Computed values

Formula & Space group & Case & Method & Result & lab value \\
\hline
tetragonal Be1 Mn2 N2 & I4/mmm & - & r2SCAN & formation enthalpy -0.56 eV per atom & - \\
tetragonal O1 Si1 Zr1 & P4/nmm & - & r2SCAN & calculated band gap E$_g$ 0.00 eV & - \\
orthorhombic B1 Pd4 & C222 & spin polarisation off & r2SCAN & mean atomic volume 13.7 Å³ per atom & - \\
Ba2PtTiO5 & Pmm2 & - & HSE06 & formation enthalpy -2.53 eV per atom & - \\
cubic C1 Gd1 Ru3 & Pm-3m & - & r2SCAN & total magnetic moment per atom 1.40 μB per atom & - \\
monoclinic Au1 Br6 Cu1 Rb2 & C2/m & - & HSE06 & calculated band gap E$_g$ 1.59 eV & - \\
monoclinic Al1 I4 Na1 & P2$_1$/c & - & r²SCAN+rVV10 & ρ 3.91 g/cm³; signed distance to the hull of all other phases (positive above) -34 meV atom⁻¹; atomisation energy per atom 2.80 eV per atom & - \\
trigonal Fe1 K1 Mo2 O8 & P-3m1 & - & r²SCAN+U & mean atomic volume 16.5 Å³ per atom & - \\
trigonal Fe24 K12 O41 & P-3m1 & - & HSE06 & bandgap calculated with the HSE06 hybrid functional 2.48 eV & - \\
trigonal Br2 Ge2 S3 & P-3 & - & r²SCAN+D4 & calculated band gap E$_g$ 2.91 eV & - \\
orthorhombic Ba1 Ni1 O2 & P2$_1$2$_1$2$_1$ & - & r²SCAN+U & maximum atomic magnetic moment μ$_{max}$ 1.61 Bohr magnetons; saturation magnetization 0.00 T; energy of the lowest non-ferromagnetic order relative to the ferromagnetic state -11.7 meV per magnetic atom & - \\
hexagonal Co1 Ni1 & P-6m2 & - & r2SCAN & total magnetic moment per atom 1.28 μB per atom & Co1 Ni1 (alloy, Fm-3m): saturation moment per atom = 1.235 μB (magnetic induction) \\
hexagonal B4 Ta2 V3 & P-6m2 & - & r2SCAN & total magnetic moment per atom 0.00 μB per atom & - \\
cubic Ag1 Al1 La2 & Fm-3m & - & r2SCAN & formation enthalpy -0.31 eV per atom & - \\
cubic Br3 Cs1 Tc1 & Pm-3m & - & HSE06 & maximum atomic magnetic moment μ$_{max}$ 3.83 Bohr magnetons; saturation magnetization 0.00 T; energy of the lowest non-ferromagnetic order relative to the ferromagnetic state -217 meV per magnetic atom & - \\
monoclinic Cr5 F12 & C2/m & - & r²SCAN+U & calculated smallest direct gap 2.17 eV & - \\